First-principles data

Crystal	Symmetry	Case	Theory	Remark	Calculated smallest direct gap [eV]	lab value
Pb2ZrTiO6	Pmm2	-	HSE06 hybrid DFT	-	3.588	-
PbTi2GeO6	P4mm	-	DFT (PBEsol)	-	2.502	-
W4S5Se3	Cm	Cm ordered phase, 40% dissimilar pairs	GFN1-xTB (tight binding)	-	1.820	-
InB3N2P2	Pmm2	-	r2SCAN0	-	2.131	-
AuInO3	C2/c	-	DFT-LDA	-	1.206	-
Zn3SSe2	P3m1	uniaxial strain ∥ [1-100]: +1%, transverse dimensions constant	HSE06@PBE	-	2.424	-
ZnSnO2	P4mm	-	PBEsol+D3	-	1.830	-
WMoS2Se2	Pm	-1.5% (001) biaxial strain	HSE06@PBE	-	1.831	WMoS2Se2 (alloy, P63/mmc): optical gap 1.74 eV (nanostructure, UV-Vis absorbance)
PbSb2Te4	R-3m	(0001) plane strained biaxially by +4.5%, remaining dimensions unchanged	PBEsol0	-	1.142	-
KBiHf2O6	Fm-3m	-	DFT (PBE)	-	0.921	-
SnHf3O8	P3m1	-	PBE0@PBE	-	6.401	-
ZrPCl	P-4m2	at 0.5 GPa	TPSS	-	0.843	-
ZnSnS3	R3c	-	HSE06@PBE	-	1.346	-
InSc3O6	Pm	-	vdW-DF-cx	-	2.780	-
LuIn3O6	R3	-	PBE0	-	4.067	-
Zn2PBr	-	freestanding sheet	DFT (PBE)	-	0.678	-
anti-CdCl2-type Cs2O	R-3m	-1.2% (0001) biaxial strain	DFT-LDA	-	1.713	unstrained Cs2O (R-3m): smallest direct gap 2.2 eV (powder, 4.2 K, optical absorption)
ScBiSb2Se6	-	sheet	HSE06 hybrid DFT	-	1.906	-
AgPb4O4Cl	P4/n	-2.25% biaxial strain in the (001) plane	DFT-LDA	-	2.382	-
SiGe	C2/c	at 2 GPa	r2SCAN meta-GGA	-	0.883	-
KTlCl2	P-3m1	-	RPBE	-	3.919	-
BaSnS3	R3m	-	DFT (PBE)	doubtful: the gap is so narrow that the bands may be crossed or inverted	0.570	-
BiI3	-	freestanding sheet	DFT (PBEsol)	-	2.718	-
GaAl2Sb3	P3m1	uniaxial strain ∥ [0001]: +2.4%, transverse dimensions constant	r2SCAN meta-GGA	-	0.651	-